MACE-MPA-0 (machine-learned potential) run on AlBAs2 (R3m) (remark: without LO-TO splitting) finished: highest phonon wavenumber at q = 0 (without LO–TO splitting) = 412 cm^-1
DFT-PBEsol run on B2PN, sheet, -3% biaxial strain in its plane (remark: without LO-TO splitting) finished: highest phonon wavenumber at q = 0 (without LO–TO splitting) = 1385 cm^-1
PET-OMat-S (machine-learned potential) run on CoFeC4 (R-3m, #166) (remark: without LO-TO splitting) finished: highest phonon wavenumber at q = 0 (without LO–TO splitting) = 572 cm^-1
SevenNet-0 (machine-learned potential) run on Hg3S2Te (P3m1, #156) (remark: without LO-TO splitting) finished: highest phonon wavenumber at q = 0 (without LO–TO splitting) = 251 cm^-1
DFT (LDA) run on Hg3ZnTe4 (P-4m2), -1.2% biaxial strain in the (001) plane (remark: without LO-TO splitting) finished: highest phonon wavenumber at q = 0 (without LO–TO splitting) = 182 cm^-1
DFT-PBEsol run on half-Heusler ScPtSb (remark: without LO-TO splitting) finished: highest phonon wavenumber at q = 0 (without LO–TO splitting) = 229 cm^-1
SevenNet-l3i5 (machine-learned potential) run on Cs2TiBr3I3 (R3m, #160) (remark: without LO-TO splitting) finished: highest phonon wavenumber at q = 0 (without LO–TO splitting) = 217 cm^-1
DFT-PBEsol run on Y2HfGeO7 (Cm, #8), +1.6% uniaxial strain along [010], other dimensions held (remark: without LO-TO splitting) finished: highest phonon wavenumber at q = 0 (without LO–TO splitting) = 883 cm^-1
DFT-PBE run on Hf3BC2 (I4/mmm) (remark: without LO-TO splitting) finished: highest phonon wavenumber at q = 0 (without LO–TO splitting) = 598 cm^-1
DFT (LDA) run on Ti2AgIn (P4mm, #99), +2% uniaxial strain along [100], other dimensions held (remark: without LO-TO splitting) finished: highest phonon wavenumber at q = 0 (without LO–TO splitting) = 265 cm^-1
DFT-r2SCAN run on LaSi2TaO8 (I-4m2, #119), at 7.5 GPa (remark: without LO-TO splitting) finished: highest phonon wavenumber at q = 0 (without LO–TO splitting) = 1097 cm^-1
SevenNet-l3i5 (machine-learned potential) run on CdCuO2 (P-4m2, #115) (remark: without LO-TO splitting) finished: highest phonon wavenumber at q = 0 (without LO–TO splitting) = 520 cm^-1
DFT-PBEsol run on Al3P2As (P3m1, #156) (remark: without LO-TO splitting) finished: highest phonon wavenumber at q = 0 (without LO–TO splitting) = 434 cm^-1
MACE-MPA-0 (machine-learned potential) run on Pb2CdSe3 (P-3m1, #164) (remark: without LO-TO splitting) finished: highest phonon wavenumber at q = 0 (without LO–TO splitting) = 163 cm^-1
DFT (LDA) run on ZnSiN2 (R3m), -2.4% biaxial strain in the (0001) plane (remark: without LO-TO splitting) finished: highest phonon wavenumber at q = 0 (without LO–TO splitting) = 1046 cm^-1
MACE-MPA-0 (machine-learned potential) run on Ni3Cu3Sn2 (R-3m) (remark: without LO-TO splitting) finished: highest phonon wavenumber at q = 0 (without LO–TO splitting) = 201 cm^-1
PET-MAD-S 1.6 (machine-learned potential) run on ordered Ga0.5Al0.5P0.5Sb0.5 (Pmm2, #25) (remark: without LO-TO splitting) finished: highest phonon wavenumber at q = 0 (without LO–TO splitting) = 392 cm^-1
MACE-MPA-0 (machine-learned potential) run on ZnCo2Se4 (Fd-3m, #227) (remark: without LO-TO splitting) finished: highest phonon wavenumber at q = 0 (without LO–TO splitting) = 287 cm^-1
DFT-PBEsol run on BaTi2SnO6 (Fm-3m, #225) (remark: without LO-TO splitting) finished: highest phonon wavenumber at q = 0 (without LO–TO splitting) = 775 cm^-1
DFT-PBEsol run on wurtzite CuCl (P63mc, #186), +1.5% biaxial strain in the (0001) plane (remark: without LO-TO splitting) finished: highest phonon wavenumber at q = 0 (without LO–TO splitting) = 265 cm^-1; vs experiment: unstrained CuCl (F-43m): highest zone-centre phonon 166 cm⁻¹ (4.2 K, inelastic neutron scattering)
PET-OMat-S+D3(BJ) (machine-learned potential) run on Rb2PbSnBr6 (P4/mmm, #123) (remark: without LO-TO splitting) finished: highest phonon wavenumber at q = 0 (without LO–TO splitting) = 160 cm^-1
MACE-MPA-0 (machine-learned potential) run on SnSi6C4Ge3 (R3m) (remark: without LO-TO splitting) finished: highest phonon wavenumber at q = 0 (without LO–TO splitting) = 803 cm^-1
DFT-PBEsol run on ordered Hg0.25Cd0.75S0.5Se0.5 (P3m1, #156), +1% biaxial strain in the (0001) plane (remark: without LO-TO splitting) finished: highest phonon wavenumber at q = 0 (without LO–TO splitting) = 279 cm^-1
optB88-vdW run on 1T-HfSe2 (remark: without LO-TO splitting) finished: highest phonon wavenumber at q = 0 (without LO–TO splitting) = 219 cm^-1